Computed values

formula & symmetry & case & experimental value & functional & remark & result \\
\hline
Ca$_2$Pd$_3$Ge & R$\bar{3}$m, rhombohedral & - & - & SCAN & - & volume 18.4 A^3/atom \\
NaAlP$_2$Se$_3$S$_3$ & P1, triclinic & - & - & r2SCAN+D3(BJ) & doubtful & reciprocal of the direction-averaged inverse hole effective mass 1.140 mₑ \\
Th$_3$Se$_3$H$_3$IBr$_2$ & Cm, monoclinic & - & - & r2SCAN+D3(BJ) & without LO-TO splitting & highest Γ-point phonon frequency 1114 1/cm \\
RhIr$_2$Mg$_3$ & P4/mmm, tetragonal & - & - & r2SCAN & - & lowest optical phonon frequency at Γ (imaginary shown as negative) 92.36 1/cm \\
Ca$_2$CuNiGe$_2$ & P$\bar{4}$m2, tetragonal & - & - & HSE06 & without LO-TO splitting & highest Γ-point phonon frequency 222 1/cm \\
Hg$_2$GePbBi$_4$ & I$\bar{4}$, tetragonal & - & - & r2SCAN & - & ΔE$_f$ 0.17 eV atom⁻¹ \\
Zr2N2Te & P63/mmc & - & - & MS-PBEl & - & volume 16.8 A^3/atom \\
3R-MoS$_2$ & R3m, rhombohedral & under 1 GPa & - & HSE06+D3(BJ) & - & computed smallest direct gap 2.406 eV \\
CaMnCr$_4$Se$_8$ & F$\bar{4}$3m, cubic & uniaxial strain ∥ [111]: -0.5% & - & r2SCAN & without LO-TO splitting & highest Γ-point phonon frequency 287 1/cm \\
TiNbAu & P-3m1 & - & - & PBEsol & - & bulk modulus B$_0$ 174 GPa \\
VMn2Al & I4/mmm & - & VMn2Al (Fm-3m): ordered moment 1.5 μB (for Mn, give or take 0.3, by neutron diffraction) & r2SCAN+rVV10 & doubtful & DOS within ~0.4 eV of E$_F$ 0.433 states/eV per atom; spin polarisation in the vicinity of the Fermi level 16.62 %; maximum local spin moment 3.350 μ_B \\
Na$_2$ZnSnSe$_2$S$_2$ & C2, monoclinic & - & - & PET-OMat-S (machine-learned potential) & - & ΔE$_f$ -0.76 eV atom⁻¹ \\
Hf$_2$Sn$_3$S$_{10}$ & P$\bar{3}$m1, trigonal & shear strain of +1.8% between the [11$\bar{2}$0] and [0001] directions & - & MACE-MPA-0+D3(BJ) (machine-learned potential) & without LO-TO splitting & highest Γ-point phonon frequency 351 1/cm \\
Nb$_4$CuAgAl$_6$ & C2/m, monoclinic & - & - & r2SCAN & - & DOS within ~0.4 eV of E$_F$ 0.420 states/eV per atom \\
Ti$_3$Zn$_2$Ga & P4/mmm, tetragonal & ε$_{biax}$ = -1.5% in the (001) plane & - & PET-OMat-S (machine-learned potential) & - & volume 15.5 A^3/atom \\
PdAlSn & F$\bar{4}$3m, cubic & - & - & MS2 & - & DOS within ~0.4 eV of E$_F$ 0.321 states/eV per atom \\
CuAlS$_2$ & P6$_3$/mmc, hexagonal & uniaxial strain ∥ [11$\bar{2}$0]: +2.4% & unstrained CuAlS2 (I-42d): static permittivity 7.78 (average over crystal directions) & r2SCAN & - & total (electronic + ionic) dielectric constant 9.3 \\
AuSiAs & R3m, rhombohedral & uniaxial ε_[11$\bar{2}$0] = +3%, ε$_⊥$ = 0 & - & r2SCAN & - & ⟨d$_{NN}$⟩ 2.338 angstrom; shortest Au nearest-neighbour distance 2.318 angstrom; maximum first-shell bond length around gold 2.497 angstrom \\
MoFe$_2$InN & P4/mmm, tetragonal & - & - & SevenNet-l3i5 (machine-learned potential) & - & ΔE$_f$ 0.03 eV atom⁻¹ \\
SeOF2 & P1 & at 3 GPa & - & rVV10 & - & unit cell dimension a 3.582 angstrom; b 4.365 angstrom; lattice parameter c 4.484 angstrom; calculated density 3.862 g/cm3; ⟨d$_{NN}$⟩ 1.720 angstrom; shortest O nearest-neighbour distance 1.619 angstrom \\
CoZrF$_6$ & R$\bar{3}$, rhombohedral & - & - & PBEsol & - & lowest optical phonon frequency at Γ (imaginary shown as negative) 20.83 1/cm \\
In$_4$TeN$_3$ & Pm$\bar{3}$m, cubic & - & - & WC & doubtful: it includes the strain energy of another functional's geometry & alloy formation enthalpy from the Fm$\bar{3}$m parent compounds InTe and InN 767.7 meV/atom \\
BeCd4Se2Te3 & Cm & - & - & PBE0 & - & computed smallest direct gap 2.091 eV \\
NaBaP & P4/nmm, tetragonal & - & - & PET-OMat-S (machine-learned potential) & - & stiffness matrix element C44 17.74 GPa; Poisson's ratio (Voigt–Reuss–Hill average) 0.252; polycrystalline longitudinal sound velocity 3.949 km/s; speed of sound (shear waves, polycrystal) 2.273 km/s; elastic-constant Debye temperature T$_D$ 244.8 K \\
Ti$_4$Pt$_3$NiGe$_4$ & R3m, rhombohedral & - & - & r2SCAN+rVV10 & - & volume 16.7 A^3/atom \\
Al$_3$BN$_2$P$_2$ & P$\bar{4}$m2, tetragonal & - & - & LDA & - & computed smallest direct gap 0.418 eV \\
YAg$_2$ & I4/mmm, tetragonal & - & - & LDA (VWN) & - & DOS within ~0.2 eV of E$_F$ 0.421 states/eV per atom; ⟨v$_F$⟩ 5.741 10⁵ m/s \\
GaAlAsSb & R3m, rhombohedral & shear strain of +1.5% between the [11$\bar{2}$0] and [0001] directions & - & PET-OMat-S (machine-learned potential) & - & lowest optical phonon frequency at Γ (imaginary shown as negative) 38.44 1/cm \\
AuCoP & P4/nmm, tetragonal & - & - & HSE06 & - & volume 13.8 A^3/atom \\
W$_4$Se$_5$Te$_3$ & P3m1, trigonal & - & - & r2SCAN+rVV10+SOC & - & electron effective mass m* 0.54 mₑ \\
MoNAs & Cmc2$_1$, orthorhombic & - & - & HSE06 & - & ΔE$_f$ -0.04 eV atom⁻¹ \\
Zn$_2$CdTe$_3$ & Cmc2$_1$, orthorhombic & - & - & LDA & - & volume 29.5 A^3/atom \\